Computed values

| Compound | Space group | System | measured | Functional | Remark | Result |
|---|---|---|---|---|---|---|
| 2H-SiC | P63mc | +3% biaxial strain in the (0001) plane, other dimensions held | unstrained SiC (2H, P63mc): band gap 3.2 eV | GFN1-xTB (tight binding) | - | calculated band gap 2.88 eV |
| Li$_{4}$Zn$_{4}$P$_{3}$N | P$\bar{4}$3m | - | - | PET-OMAD-S (machine-learned potential) | - | volume 13.9 Å³ per atom |
| Ru$_{2}$Ti$_{3}$ | I4/mmm | - | - | PBEsol | - | bulk modulus 201 GPa |
| CoTe (cobalt monotelluride) | P6$_{3}$/mmc | - | - | PBE | - | calculated band gap 0.00 eV |
| LiPdIn$_{2}$ | Fm$\bar{3}$m | - | - | PBEsol | - | bulk modulus 83 GPa |
| tetragonal diplatinum silicide | - | [100]–[001] shear strain: +1.12% | - | r2SCAN | - | lowest optical phonon at the zone centre (negative if imaginary) 137.2 cm⁻¹ |
| CaCu$_{5}$ | P6/mmm | - | - | PBEsol | without LO-TO splitting | highest zone-center phonon frequency 269 cm⁻¹ |
| AlWCN | P3m1 | - | - | r2SCAN | - | resistivity times mean free path, ρλ (in the basal plane) 22.68 10⁻¹⁶ Ω m²; resistivity times mean free path, ρλ (along c) 28.33 10⁻¹⁶ Ω m² |
| AgCuAl$_{2}$ | P2/m | - | - | PBEsol | - | density of states within about 0.2 eV of the Fermi level 0.320 states/eV per atom; mean Fermi velocity 8.768 10⁵ m/s; shear modulus (Hill average) 35.60 GPa; Young's modulus (Hill average) 96.54 GPa; Poisson's ratio (Hill average) 0.356; longitudinal speed of sound in a polycrystal 5.013 km/s |
| TaWC$_{2}$ | P$\bar{6}$m2 | - | - | WC | - | volume 10.8 Å³ per atom |
| Rb$_{2}$PtGe$_{2}$ | P$\bar{3}$m1 | - | - | SevenNet-l3i5+D3(BJ) (machine-learned potential) | - | formation energy 0.07 eV per atom |
| zinc-blende aluminum monophosphide | - | ε$_{biax}$ = +1.5% in the (001) plane | unstrained AlP (zincblende, F-43m): smallest direct gap 3.58 eV (300 K) | PBEsol | - | calculated smallest direct gap 2.918 eV |
| A15 Zr$_{3}$Au | Pm$\bar{3}$n | - | - | LDA | - | density of states within about 0.2 eV of the Fermi level 1.072 states/eV per atom |
| TiTaVAl$_{5}$ | P4/mmm | - | - | PBEsol | - | bulk modulus 131 GPa |
| scheelite-type NaO$_{4}$Re | - | - | formation enthalpy -1043.5 kJ/mol, or -1.8025 eV/atom | r2SCAN | doubtful: it includes the strain energy of another functional's geometry | formation energy -1.92 eV per atom |
| Ta$_{2}$NbN$_{3}$ | R32 | ε$_{biax}$ = +2.4% in the (0001) plane | - | r2SCAN | - | lattice constant a 5.223 Å; lattice constant c 8.587 Å; density 12.20 g/cm³; mean distance to the nearest neighbour 2.246 Å; shortest distance from N to its first shell of neighbours 2.243 Å; longest distance from N to its first shell of neighbours 2.261 Å |
| PdRuGe | F$\bar{4}$3m | - | - | PBEsol | - | bulk modulus 194 GPa |
| sphalerite-type cadmium(II) selenide | - | - | band gap 1.7 eV (sphalerite, 300 K, direct) | HSE06@PBE | - | calculated band gap 1.40 eV |
| zinc-blende ZnS | F$\bar{4}$3m | 10 GPa | ZnS (cubic, F-43m) at ambient pressure: band gap 3.68 eV (298 K) | HSE06@PBE | - | calculated smallest direct gap 3.930 eV |
| zinc-blende cadmium monosulfide | F$\bar{4}$3m | - | CdS (P63mc): electron mass 0.21 m_e (average weighted mass) | PBEsol | - | mean electron effective mass 0.11 electron masses |
| BN (boron nitride) | Fmm2 | - | - | GFN1-xTB (tight binding) | - | mean electron effective mass 0.95 electron masses |
| sellaite (magnesium difluoride) | - | - | volume 10.73 Å³/atom (diffraction) | PBE+D3(BJ) | - | volume 11.0 Å³ per atom |
| hexagonal diamond Si | P63/mmc | - | - | WC | doubtful: it includes the strain energy of another functional's geometry | energy relative to the diamond structure 9.95 meV/atom |
| NiCuAl | P3m1 | - | - | PBEsol | - | bulk modulus 150 GPa |